Calculations on a (10-11)-oriented surface of BRb₃Se₃ (P6₃/m) with r²SCAN yield a γ_surf of 0.18 J/m^2.

Calculations on wulfenite (lead molybdate) with r2SCAN+U yield a mass per unit volume of 6.79 g cm⁻³ and a ΔE vs. competing phases of -85 meV/atom. Experimentally, it has a density of 6.815 g/cm³ (wulfenite, calculated from X-ray cell).

With r²SCAN, we obtain for Zr8Re (C2/m) a formation enthalpy of -0.06 eV per atom.

With GGA-PBEsol, we obtain for CsCl-type CoHf a mean atomic volume of 15.1 A^3/atom. Experimentally, CoHf (Pm-3m) has a volume of 15.84 Å³/atom (diffraction).

Calculations on Ag2GaBTe4 (I-4) with r²SCAN yield a bulk modulus of 53 GPa.

With HSE, we obtain for O₄PbSr₃ (I-43m) a calculated lowest direct bandgap of 2.76 eV and a calculated fundamental gap including spin–orbit effects of 1.89 eV.

Calculations on B₂O₅Si (C2) with r²SCAN yield a modulus of elasticity in shear of 94 GPa and a modulus of elasticity of 223 GPa.

Calculations on the (110) surface of PtZn3 (Pm-3m) with r²SCAN yield a γ_surf of 1.15 J/m^2.

Calculations on Al₁₈N₁₇Sc (P3m1) with r2SCAN, for the best-conducting or the mean polarisation yield a lowest plasmon energy for the most conductive or the average polarisation of 1.82 eV.

With Meep, on r2SCAN with the gap of HSE06, we obtain for Bi₄O₈TeW (Ima2) a wire-grid polarizer extinction ratio at 248 nm of 46.0 dB and a pass-axis transmittance of the wire grid at 248 nm of 41 %.

Calculations on yttrium oxysulfide (Y₂O₂S) (P6₃/mmc) with HSE yield a calculated lowest direct bandgap of 4.11 eV, a mass per unit volume of 4.90 g cm⁻³ and a ΔE vs. competing phases of 11 meV/atom. In experiments on Y2O2S (P-3m1), the density is 4.86 g/cm³.

Calculations on Cs4NbInP4 (P21212) (temperature: 900, bands: hse06, carriers: holes, doping: 19) with AMSET without the carriers' screening of phonons (r2SCAN's bands fitted to HSE06's, with spin-orbit coupling) yield a hole mobility at 900 K (AMSET) of 1 cm² V⁻¹ s⁻¹, a μh (AMSET, 900 K, second-best axis) of 1 cm² V⁻¹ s⁻¹, a ratio of POP to total scattering rate for holes in the pristine crystal at T = 900 K of 95 %, a 1/τ_POP (holes, pure crystal, 900 K) of 1012.8 per ps, a μh (p = 10¹⁹ cm⁻³, 900 K, AMSET) of 1 cm² V⁻¹ s⁻¹ and an electrical conductivity σ computed with AMSET for 10¹⁹ cm⁻³ hole doping at 900 K of 1 S/cm.

With r²SCAN, we obtain for a (10-1)-oriented surface of CN₅Ti₆ (C2/m) a WF of 2.94 eV.

With anisotropic Eliashberg theory in r2SCAN, we obtain for TiMo2C2 (P-3m1) a r2SCAN superconducting critical temperature from the anisotropic Eliashberg equations with any spin–orbit coupling (SOC) correction applied of 1.2 K.

With r2SCAN+rVV10, we obtain for ZnNb4S8 (F-43m) a net spin moment of 0.00 μB/atom.

Calculations on ZnNi2O4 (I41/a) (temperature: 300) with Boltzmann equation in r2SCAN+U yield a mean relative phonon linewidth at 300 K (r2SCAN+U) of 1.0 % and a relative coherence contribution to the lattice thermal conductivity at 300 K (r2SCAN+U) of 2 %.